Ag₂ZnSiS₄ [Pc] by DFT-r2SCAN => theoretical density 4.36 g/cc, signed distance to the hull of all other phases (positive above) -15 meV atom⁻¹, cohesive energy 3.58 eV/atom [measured: density = 4.366 g/cm³ (monoclinic, calculated from X-ray cell)]
γ-iron orthosilicate [Fd3̄m] by DFT-PBE => average volume per atom 10 Å³/atom [measured: volume = 9.98 Å³/atom (296 K, diffraction)]
Li₃Cu₁₀S₉ [R3̄m] by the learned potential PET-MAD, at its own relaxed structure and not DFT's => equilibrium volume predicted by a machine-learned interatomic potential 15.57 Å³/atom, formation energy ΔEf with structures relaxed and evaluated by a machine-learned interatomic potential -0.457 eV/atom, machine-learned force field energy above the hull of competing phases at MLFF-optimised geometries 67 meV atom⁻¹
CsRbCo₂O₅ [R3] by DFT-r2SCAN => theoretical density 3.63 g/cc, cohesive energy 4.13 eV/atom
magnesium scandium selenide spinel by diffusion Monte Carlo on cohesion (with LDA's fixed nodes) => atomisation energy per atom calculated with diffusion QMC 4.59 eV/atom
magnesium indium telluride (MgIn₂Te₄) [R3̄m] by r2SCAN with spin-orbit coupling => r2SCAN spin splitting at the valence band maximum 0.000 meV, αR (VBM, r2SCAN) 0.00 eV Å, spin splitting at the bottom of the conduction band with the r2SCAN meta-GGA 0.000 meV, r²SCAN conduction-band-edge Rashba constant 0.00 eV Å, valley splitting Δv of the valence band edge at the r²SCAN level 0.000 meV
copper(II) hexafluorozirconate (CuZrF₆) [I4/mmm] by DFT-PBE => theoretical density 3.28 g/cc, signed distance to the hull of all other phases (positive above) 2 meV atom⁻¹, cohesive energy 4.96 eV/atom
K2MgF4 [I4/mmm] by r2SCAN+rVV10 => computed minimum direct band gap 7.66 eV